Simulation summary

vdW-DF-C09 run on WZ InP finished: bulk modulus = 64 GPa [observed: InP (F-43m): bulk modulus 71 GPa (from measured elastic constants)]
PW91 run on ordered Sr0.5Ca0.5CuO2 (space group P4/mmm) (remark: doubtful: it includes the strain energy of another functional's geometry) finished: formation energy = -1.83 eV/atom
RPBE run on Ag5CuSn2 (space group Pm), under uniaxial strain of -0.5% in the [001] direction finished: calculated band gap = 0.00 eV
SevenNet-l3i5+D3(BJ) (machine-learned potential) run on ZnSn3O4 (space group I4mm), under uniaxial strain of +1% in the [001] direction finished: energy relative to the unstrained cell = 0.150 meV/atom, uniaxial stress, positive in tension = 0.275 GPa
Stillinger-Weber (force field) run on Cd2HgZn3Se6 (space group P3m1) (remark: without LO-TO splitting) finished: highest zone-center phonon = 323 cm-1
r²SCAN run on BaMoS4 (space group I41/a), under uniaxial strain of -3% in the [001] direction finished: lattice constant a = 6.554 Å, lattice constant c = 15.84 Å, density = 3.528 g/cm³, mean distance to the nearest neighbour = 2.366 Å, shortest distance from Ba to its first shell of neighbours = 3.258 Å, longest distance from Ba to its first shell of neighbours = 3.262 Å
GGA-PBE run on CoCu (space group C2/m), +0.8% uniaxial strain along [100] finished: largest spin moment on one atom = 1.600 μB, energy relative to the unstrained cell = 0.431 meV/atom, uniaxial stress, positive in tension = 1.159 GPa
HSE06@PBE run on Mg2TlInH6 (space group P4/mmm), (100) plane strained biaxially by +2.4% finished: calculated smallest direct gap = 2.386 eV
LDA run on ordered Mg0.375Cd0.5Hg0.125Se (space group Pm) finished: formation energy = -0.76 eV/atom
GGA-PBEsol run on SnGeSb2Te5 (space group Cm) (remark: doubtful: it includes the strain energy of another functional's geometry) finished: formation energy = -0.10 eV/atom
rev-vdW-DF2 run on WSe2 (space group P63/mmc), constrained to the WS2 lattice finished: calculated smallest direct gap = 1.372 eV [observed: WSe2 (P63/mmc): smallest direct gap 1.69 eV (as the energy of the A exciton, extrapolated to 0 K, by reflectance contrast spectroscopy, on a flake 20 nm thick)]
r2SCAN+D3(BJ) run on H2O (space group C2221) finished: calculated band gap = 5.71 eV [observed: H2O (ice, P63/mmc): optical gap 7.4 eV (ultraviolet absorption edge)]
LDA run on Ga4Se3S (space group P3m1) finished: volume = 22.9 Å³/atom
rev-vdW-DF2 run on ordered SnSe0.75Te0.25 (space group Pm), constrained to the Ge4Se3Te lattice finished: density of states within about 0.2 eV of the Fermi level = 0.070 states/eV per atom
GGA-PBE run on LaScIn6 (space group P4/mmm) (remark: doubtful) finished: density of states within about 0.2 eV of the Fermi level = 0.474 states/eV per atom
GGA-PBEsol run on Bi2ScAlO6 (space group P4/mmm), at 6 gigapascals finished: calculated smallest direct gap = 1.015 eV
vdW-DF-cx run on Na2NiO2 (space group Immm) finished: formation energy = -1.30 eV/atom
SevenNet-l3i5 (machine-learned potential) run on SrMn2As2 (space group P-3m1), (0001) plane strained biaxially by +0.8% finished: energy relative to the unstrained cell = 0.861 meV/atom, mean in-plane stress, positive in tension = 0.798 GPa
PET-OMAD-S (machine-learned potential) run on Cu2AgZn (space group Fm-3m) finished: lowest optical phonon at the zone centre (negative if imaginary) = 146.6 cm⁻¹
GGA-PBE run on ScFe4Ag2In2 (space group P63/mmc) finished: volume = 17.5 Å³/atom
GGA-PBE run on Cd2SeTe (space group P3m1) (remark: doubtful: it includes the strain energy of another functional's geometry) finished: energy relative to the Cm structure = 2.60 meV/atom
PET-MAD-S 1.6 (machine-learned potential) run on K2SnGeBr6 (space group Pm) finished: formation energy = -1.35 eV/atom
WC run on CsCl-type FeSi finished: elastic Debye temperature = 652.1 K [observed: FeSi (P213): Debye temperature 680 K (single crystal, from elastic constants, from measured low-temperature elastic constants)]
GGA-PBE run on HfPtGe (space group F-43m), constrained to the TiPtGe lattice finished: calculated smallest direct gap = 1.898 eV
MS2 run on NiAg (space group R-3m), +0.5% uniaxial strain along [0001] (remark: doubtful) finished: density of states within about 0.2 eV of the Fermi level = 1.001 states/eV per atom
GGA-PBEsol run on Ba3ZrTi2O9 (space group Cmm2), at 10 gigapascals finished: lattice constant a = 5.611 Å, lattice constant b = 16.84 Å, lattice constant c = 4.039 Å, density = 6.467 g/cm³, mean distance to the nearest neighbour = 2.090 Å, shortest distance from Ba to its first shell of neighbours = 2.730 Å
GGA-PBE run on BiScN2 (space group C2/m) finished: mean distance from the Bi site to its 6 nearest neighbours = 2.537 Å
CHGNet 0.3.0 (machine-learned potential) run on Si2GeO6 (space group C2), ε_biax = -3% in the (001) plane, all other strains zero finished: energy relative to the unstrained cell = 5.896 meV/atom, mean in-plane stress, positive in tension = -2.309 GPa
GGA-PBE run on Au2In6Sn (space group P-3m1), P3m1-type order, 17% pairs of dissimilar atoms (remark: doubtful) finished: density of states within about 0.4 eV of the Fermi level = 0.330 states/eV per atom
SevenNet-l3i5 (machine-learned potential) run on BaSnRu2O6 (space group P4/mmm) (remark: without LO-TO splitting) finished: highest zone-center phonon = 575 cm-1
LDA (VWN) run on Sr2InNbN4 (space group C2/m) finished: calculated smallest direct gap = 0.970 eV
GGA-PBEsol run on Pt3Ni4Ge3Si (space group P3m1) finished: density of states within about 0.4 eV of the Fermi level = 0.443 states/eV per atom